{"compound": "rhombohedral ordered Hg0.4Cd0.6O", "space_group": "R3m, no. 160", "method": "GGA-PBEsol", "mean atomic volume [Å³/atom]": 16.9}
{"compound": "orthorhombic NiTa2TiSi4", "space_group": "Pmm2, no. 25", "system": "P = 1.5 GPa", "method": "PET-OMat-S (machine-learned potential)", "mean atomic volume [Å³/atom]": 14.6}
{"compound": "Sn5SSe3Te", "space_group": "I4mm", "system": "-2% uniaxial strain along [001]", "method": "SOGGA11", "mean atomic volume [Å³/atom]": 25.7}
{"compound": "HfPtSi", "space_group": "P-62m", "method": "r2SCAN meta-GGA", "mean atomic volume [Å³/atom]": 16.1, "expt.": "HfPtSi (Pnma): volume 15.91 Å³/atom (diffraction)"}
{"compound": "rhombohedral PbGe3Te4", "space_group": "R3m, no. 160", "method": "GGA-PBEsol", "mean atomic volume [Å³/atom]": 28.7}
{"compound": "trigonal Ti2SiMoC4", "space_group": "P3m1, no. 156", "system": "(0001) biaxial strain, ε = -2%", "method": "r2SCAN meta-GGA", "mean atomic volume [Å³/atom]": 12.0}
{"compound": "wurtzite AlSb", "space_group": "P63mc, no. 186", "method": "GGA-PBEsol", "mean atomic volume [Å³/atom]": 29.3, "expt.": "AlSb (F-43m): volume 28.86 Å³/atom (diffraction)"}
{"compound": "FeCuSi", "space_group": "P63/mmc", "method": "PET-OMat-S (machine-learned potential)", "remark": "not the ground state", "mean atomic volume [Å³/atom]": 11.5}
{"compound": "orthorhombic ZnCuRuMg", "space_group": "Pmmm, no. 47", "system": "(001) biaxial strain, ε = +2.4%", "method": "vdW-DF2", "mean atomic volume [Å³/atom]": 15.6}
{"compound": "NpH2", "space_group": "Fm-3m", "system": "+1.6% biaxial strain in the (001) plane", "method": "rVV10", "remark": "not the ground state", "mean atomic volume [Å³/atom]": 12.5}
{"compound": "cubic Cu4ZrLi", "space_group": "F-43m, no. 216", "method": "r2SCAN meta-GGA", "mean atomic volume [Å³/atom]": 13.8}
{"compound": "monoclinic PdLa4O7", "space_group": "C2/m, no. 12", "system": "+0.5% axial strain in the [001] direction", "method": "GGA-PBEsol", "mean atomic volume [Å³/atom]": 15.1, "expt.": "unstrained PdLa4O7 (C2/m): volume 15.51 Å³/atom (diffraction)"}
{"compound": "monoclinic SnPbSr4S6", "space_group": "C2/m, no. 12", "method": "r2SCAN meta-GGA", "mean atomic volume [Å³/atom]": 27.1}
{"compound": "monoclinic Sn6AgCu2", "space_group": "C2/m, no. 12", "method": "GGA-PBEsol", "mean atomic volume [Å³/atom]": 21.9}
{"compound": "cubic IrV3N", "space_group": "Pm-3m, no. 221", "method": "HSE06 hybrid DFT", "mean atomic volume [Å³/atom]": 11.5}
{"compound": "trigonal BaGe4O9", "space_group": "P321, no. 150", "system": "(11-20) biaxial strain, ε = +1.6%", "method": "MACE-MPA-0 (machine-learned potential)", "mean atomic volume [Å³/atom]": 14.1, "expt.": "unstrained BaGe4O9 (P3): volume 13.17 Å³/atom (diffraction)"}